Simulation summary

At the r²SCAN+SOC level, tetragonal Al$_2$Ti$_2$Zr (No. 127) shows a volume of 17.8 Å³/atom.
According to r²SCAN+D3(BJ), rhombohedral P (No. 166) (pressurized to 4 GPa) has a volume of 20.3 Å³/atom. As measured, P (Cmce) at ambient pressure has a volume of 19.03 Å³/atom (293 K, diffraction).